First-principles data

Q: What does HSE06 hybrid DFT give for a neutral vacant Al site in GaAlS3 (space group #155) (70-atom cell)?
A: The theoretical largest gap near EF is 1.768 eV, the theoretical occupied-unoccupied gap is 0.117 eV, the net spin magnetization integrated over the cell is 3 μB and the largest single-site spin moment (m_max) is 0.359 μB.

Task: estimate the HSE06 hybrid DFT result for CsNaMgO2 (space group #15).
Answer: heat of formation -1.77 eV per atom

Q: What does DFT (PBEsol) give for RbSr2BiO5 (space group Immm) (remark: without LO-TO splitting)?
A: The maximum zone-center phonon frequency (no LO-TO splitting) is 586 cm^-1.

Q: What does r2SCAN+rVV10 give for substitutional S on the Se site in a sheet of Si2Se (1 in 16)?
A: The valence band maximum below the vacuum level is 4.91 eV.

Q: What does DFT (PBEsol) give for the (010) facet of Fe2Pt2PdNi (space group #8) (3.8 Å film)?
A: The surface energy per unit area is 2.30 J m-2.

Q: What does r2SCAN meta-GGA give for CaMgS2O8 (space group #164)?
A: The mean atomic volume is 12.3 A^3/atom.

Task: estimate the r2SCAN meta-GGA result for the (101) facet of Pt2Ag3 (space group #139) (5.5 Å film) (remark: doubtful).
Answer: density of states within about 0.2 eV of the Fermi energy 0.612 states/eV per atom

Q: What does r2SCAN meta-GGA give for substitutional Er on the In site in InGa5P3As3 (space group #156) (1 in 4)?
A: The net spin magnetization integrated over the cell is 3 μB and the largest single-site spin moment (m_max) is 2.938 μB.

Q: What does r2SCAN-L give for MgLaNiAl (space group #36)?
A: The density of states within about 0.2 eV of the Fermi energy is 0.401 states/eV per atom.

Task: estimate the SevenNet-l3i5 (machine-learned potential) result for the (10-10) surface of Nb4W3Mo2 (space group P-3m1) (7.8 Å film).
Answer: surface energy per unit area 3.00 J m-2

Task: estimate the r2SCAN+SOC result for Re substituting for Mo in MoSi2 (space group Pnma) (12.5% Re).
Answer: density of states within about 0.4 eV of the Fermi energy 0.115 states/eV per atom

Q: What does r2SCAN meta-GGA give for InMnBr3 (space group Pnma)?
A: The largest single-site spin moment (m_max) is 4.587 μB.

Q: What does r2SCAN+D3(BJ) give for Ru4SeCl9Br2 (space group #1) (middle pair) (remark: doubtful: the reference from which the result counts may be unsound)?
A: The pair interaction energy E_int (negative values indicate attraction) is -0.064 eV.

Q: What does DFT-LDA give for the (111) facet of Ti3Te (space group #221) (9.4 Å film) (remark: doubtful: it includes the strain energy of another functional's geometry)?
A: The surface energy per unit area is 1.50 J m-2.

Q: What does r2SCAN meta-GGA give for substitutional Mg on the Sn site (site 1 of 2) in Au3In4Sn2 (space group #156) (1 in 8) (remark: doubtful)?
A: The ΔE_sub is -1.02 eV.

Q: What does r2SCAN meta-GGA give for Y3Au2Al3 (space group #189)?
A: The heat of formation is -0.68 eV per atom.

Task: estimate the HSE06 hybrid DFT result for a neutral vacant Hg site in Ag2HgGeTe4 (space group #82) (32-atom cell, from the pure elements).
Answer: formation energy 2.01 eV

Task: estimate the DFT (PBEsol) result for the (101) facet of Ti3WCo2 (space group #123) (11.5 Å film).
Answer: density of states within about 0.2 eV of the Fermi energy 1.097 states/eV per atom

Task: estimate the DFT (PBEsol) result for a neutral vacant Fe site (7-fold site) in ScMo2Fe9 (space group #166) (36-atom cell, from the pure elements).
Answer: formation energy 1.81 eV

Task: estimate the r2SCAN meta-GGA result for substitutional Mn on the Cu site in Ag5Cu (space group #164) (1 in 4).
Answer: density of states within about 0.4 eV of the Fermi energy 0.284 states/eV per atom, spin polarization near the Fermi level -13.23 %, net spin magnetization integrated over the cell 4.509 μB and largest single-site spin moment (m_max) 4.420 μB

Q: What does evGW0@r2SCAN give for the (100) facet of RbSrCl2Br (space group #127) (7.6 Å film) (remark: doubtful)?
A: The theoretical Eg is 8.35 eV.

Task: estimate the r2SCAN meta-GGA result for the (100) facet of InGa4Sb5 (space group #44) (8.8 Å film).
Answer: valence band maximum below the vacuum level 4.75 eV

Q: What does r2SCAN+D3(BJ)-ATM give for monoclinic ZnP2?
A: The theoretical largest gap near EF is 0.971 eV and the theoretical occupied-unoccupied gap is 0.971 eV.
Experimentally, it has a band gap of 1.6 eV (a direct gap, at an unstated temperature, from exciton absorption spectra).

Task: estimate the HSE06 hybrid DFT result for the (010) facet of Ag2Te2Se (space group #12) (8.2 Å film) (remark: doubtful: it includes the strain energy of another functional's geometry).
Answer: surface energy per unit area 0.26 J m-2